Calculated properties

| formula | space group | system | theory | average volume per atom [Å³/atom] | observed |
|---|---|---|---|---|---|
| Ta2CoRu5 | I4/mmm | at 1.5 GPa | DFT (r2SCAN) | 14.0 | - |
| VNb2Mn3 | P4/mmm | - | DFT (r2SCAN) | 13.4 | - |
| Cs2HgGeSe4 | I-42m | -3.6% uniaxial strain along [110] | DFT-LDA | 29.5 | - |
| Si2N2O | Cmc21 | - | PET-OMAD-S (machine-learned potential) | 12.0 | volume = 11.81 Å³/atom (diffraction) |
| GaIn3As3Sb | P3m1 | - | SevenNet-0+D3(BJ) (machine-learned potential) | 28.6 | - |
| MoPt2Co | P4/mmm | - | DFT (PBEsol) | 13.9 | - |
| TaGeSe2 | P-6m2 | - | DFT (r2SCAN) | 22.2 | - |
| CdZn3Se2Te2 | Pm | -1.2% biaxial strain in the (010) plane | PET-MAD-S 1.6 (machine-learned potential) | 26.7 | - |
| CsRbCdSnCl6 | R3 | - | vdW-DF3-opt2 | 30.5 | - |
| BaSrPd2P2 | P-3m1 | - | PET-OMat-S (machine-learned potential) | 23.6 | - |
| Ba2YO3F | P4/nmm | - | HSEsol | 18.0 | - |
| InGa3AlP5 | R3m | - | PET-OMAD-S (machine-learned potential) | 21.2 | - |